Simulation summary

When triclinic VSc₂CoN₄ (space group P1̄, No. 2) is calculated with the learned potential PET-OMATPES, at its own relaxed structure and not DFT's, the equilibrium volume predicted by a machine-learned interatomic potential is 10.35 Å3/atom, the formation energy from a machine learning potential at its own optimized geometries is -1.275 eV/atom and the MLIP energy above competing phases (MLIP-relaxed structures) is 137 meV atom⁻¹.
We ran DFT (r2SCAN) on KGaO2 (space group R3) and found that its V/N is 17.1 Å3/atom. Experiment gives KGaO2 (Pbca) a volume of 15.07 Å³/atom (diffraction).
We ran DFT (r2SCAN) on tetragonal Co₂FeMnY₂Si₄ (space group P4̄m2, No. 115) (remark: the magnetic order is undecided) and found that its maximum local moment m_max is 2.56 μ_B, its saturation magnetic polarisation Js is 0.00 T, its Fermi-level spin polarization magnitude is 0.00 % and its energy advantage of parallel spin alignment over the best alternative arrangement is -4 meV per magnetic atom.
When the (210) surface of Bi2Sn3Se3 (space group Pm-3m) is calculated with r2SCAN+rVV10 (remark: perhaps lowered by a distortion), the surface energy per unit area is 0.37 J m⁻².
When the trigonal SnNi₉Hf₂(202̄1) surface (space group P3̄m1, No. 164) (non-spin-polarized) is calculated with DFT (PBEsol), the electron work function is 4.70 eV.
We ran r2SCAN+rVV10 on orthorhombic TiSbSe₃ (space group Pnma, No. 62) and found that its mass density is 5.52 g/cm^3, its crystal binding energy relative to isolated atoms is 4.00 eV/atom and its D(EF) is 0.116 per eV per atom.
We ran the RPA on the bulk modulus (on r2SCAN's orbitals) on orthorhombic PbCs₂O₃ (space group Cmcm, No. 63) and found that its RPA bulk modulus is 44 GPa.
When cubic ZrCo₂Ge (space group Fm3̄m, No. 225) is calculated with DFT (r2SCAN), the elastic shear modulus is 77 GPa and the Young modulus is 201 GPa.
We ran r2SCAN+rVV10 on monoclinic Bi₄Ba₃Cs₂ (space group P2₁/c, No. 14) and found that its bulk modulus B0 is 23 GPa.
When hexagonal Nb₃AlO₆ (space group P6̄2m, No. 189) is calculated with DFT (r2SCAN), the mass density is 5.92 g/cm^3, the formation energy with respect to competing phases is 146 meV atom⁻¹ and the crystal binding energy relative to isolated atoms is 6.61 eV/atom.
When triclinic NiCu₂O₃ (space group P1̄, No. 2) is calculated with r2SCAN+U, the V/N is 10.2 Å3/atom.
We ran r2SCAN+rVV10 on orthorhombic ZnCuMnP₂ (space group Pnma, No. 62) and found that its ΔHf is -0.30 eV/atom.
When orthorhombic lithium iron nitride (space group Ibam, No. 72) is calculated with DFT (r2SCAN), the magnetic moment per atom is 0.00 Bohr magnetons per atom.
We ran r2SCAN+U on monoclinic VTiZrO₆ (space group P2₁/c, No. 14) and found that its mass density is 5.05 g/cm^3 and its formation energy with respect to competing phases is 17 meV atom⁻¹.
When trigonal RuTi₂LaNa₂O₉ (space group P3̄c1, No. 165) is calculated with r2SCAN+U, the stabilisation energy of spiral magnetic order with respect to the lowest-energy collinear order is 5.7 meV per magnetic atom, the twist rate of the spin spiral is 440 ° per nm, the pitch length of the magnetic spiral is 8 angstrom and the canting angle from collinear alignment of the spin spiral's closest spins that rotate relative to each other is 60 deg.
When tetragonal TcTaO₄ (space group I4₁md, No. 109) is calculated with DFT (r2SCAN), the mass density is 8.36 g/cm^3, the formation energy with respect to competing phases is 37 meV atom⁻¹ and the crystal binding energy relative to isolated atoms is 6.63 eV/atom.
We ran r2SCAN+U on orthorhombic WTaO₄ (space group Pmn2₁, No. 31) and found that its V/N is 12.0 Å3/atom.
When SrCaSc2O5 (space group C2/m) is calculated with DFT (r2SCAN), the calculated energy band gap is 3.58 eV.
When trigonal MoTi₅C₂N₄ (space group P3̄m1, No. 164) is calculated with DFT (r2SCAN), the ΔHf is -1.46 eV/atom.
When tetragonal WFeO₄Cl (space group P4/nmm, No. 129) is calculated with r2SCAN+U+rVV10, the mass density is 4.92 g/cm^3 and the formation energy with respect to competing phases is 53 meV atom⁻¹.
When rhombohedral TcOsSrNaO₆ (space group R3, No. 146) is calculated with hybrid DFT (HSE06), the calculated direct band gap is 2.08 eV.
We ran DFT (r2SCAN) on CsK2NaGe2Si2 (space group Pnma) and found that its magnetic moment per atom is 0.00 Bohr magnetons per atom.
We ran r2SCAN+rVV10 on triclinic WCu₄Se₅ (space group P1̄, No. 2) and found that its ΔHf is -0.28 eV/atom.
When tetragonal TiCaSrO₄ (space group P4/nmm, No. 129) (compare: mixture) is calculated with DFT (PBEsol), the GGA-PBEsol bandgap Eg is 1.94 eV.
We ran DFT (r2SCAN) on rhombohedral VCr₂MnTe₆ (space group R3̄, No. 148) and found that its mass density is 6.21 g/cm^3, its formation energy with respect to competing phases is 31 meV atom⁻¹, its crystal binding energy relative to isolated atoms is 3.34 eV/atom and its D(EF) is 0.46 per eV per atom.
When monoclinic Tc₂Ti₃ZrSr₆O₁₈ (space group P2₁/c, No. 14) is calculated with r2SCAN+U, the V/N is 12.4 Å3/atom.
We ran PBEsol+U on rhombohedral FeRuB₂O₆ (space group R3̄, No. 148) and found that its εs is 11.5.
We ran DFT (r2SCAN) on tetragonal Fe₃H (space group P4̄m2, No. 115) and found that its V/N is 9.5 Å3/atom.
We ran DFT (r2SCAN) on the (10-10) surface of GaTi4N3 (space group P63/mmc) and found that its surface energy per unit area is 1.97 J m⁻².
When cubic CuLiS (space group F4̄3m, No. 216) is calculated with r2SCAN+rVV10, the bulk modulus B0 is 76 GPa.
When trigonal Nb₄P₃N (space group P3̄1m, No. 162) is calculated with r2SCAN+rVV10, the magnetic moment per atom is 0.00 Bohr magnetons per atom.
When monoclinic TiY₂O₇ (space group C2/m, No. 12) is calculated with r2SCAN+rVV10, the ΔHf is -2.90 eV/atom.